Calculated properties

NbTe3 (space group Cmcm) by HSE => calculated band gap 0.00 eV
MgIn2SiSn2 (space group Ibam, #72), fixed MgIn2GaSn2 cell by HSE => calculated band gap 0.00 eV
ordered MoSe0.75Te1.25 (space group Cm, #8) by r2SCAN+rVV10 => calculated band gap 0.80 eV
elemental nitrogen (space group P63/mmc, #194) by HSE06+D3 => calculated band gap 9.23 eV; vs experiment: N2 (Pa-3): optical gap 8.5 eV (film, 6 K, VUV absorption)
CoCu2 (space group I4/mmm, #139) by WC => calculated band gap 0.00 eV
NpPt (space group Cmcm, #63), biaxial ε∥ = +1%, (001) plane by optB88-vdW+SOC => calculated band gap 0.00 eV
ZnCd3TeSe3 (space group R3m, #160) by PBE0-1/3 => calculated band gap 2.63 eV
ScInSi2 (space group P-3m1, #164), fixed ScAlSi2 cell by HSE => calculated band gap 0.00 eV
Ti2TaNbNi2Al10 (space group I4/mmm, #139) by GGA-PBEsol => calculated band gap 0.00 eV
Al (space group Im-3m), at 5 GPa by rSCAN => calculated band gap 0.00 eV; vs experiment: Al (phase not stated) at ambient pressure: band gap 0 eV (a metal, no gap)
Ag4Hg2Sn2SOTe6 (space group Cm, #8) by HSE => calculated band gap 0.64 eV
TaMo3Pt2Co2 (space group Fmm2, #42) by HSE12s => calculated band gap 0.00 eV
trigonal Ge2Bi2Te5, biaxial ε∥ = -1.6%, (0001) plane by rev-vdW-DF2 => calculated band gap 0.51 eV
Sc4GaSeS2 (space group P2/m) by r2SCAN+rVV10 => calculated band gap 0.00 eV
Fe2MoTe6 (space group C2/m) by HSE => calculated band gap 0.00 eV
ZrTeFI (space group R3m, #160), R3m-type order, 55% pairs of dissimilar atoms by HSE06+D3 => calculated band gap 1.51 eV